Calculated properties

compound  space group  system  observed  theory  theoretical widest gap in the density of states around E$_F$ [eV]  theoretical gap between the highest occupied and lowest unoccupied levels [eV]
ZnCd$_3$O$_4$  Pmn2$_1$  Hg-on-Zn substitution ($\mathrm{Hg_{Zn}}$), sublattice concentration 1/4  undoped ZnCd3O4 (alloy, Fm-3m): optical gap = 2.8 eV  HSE  1.108  1.108